Crystal, Space group, Functional, Result, experiment
LaFeGe₃, "I4mm, #107", optB88-vdW, V/N 19.4 Å^3/atom, "volume = 19.01 Å³/atom (295 K, diffraction)"
CsRbK2MgAs2, R3m, BLYP, theoretical electronic band gap 0.43 eV, -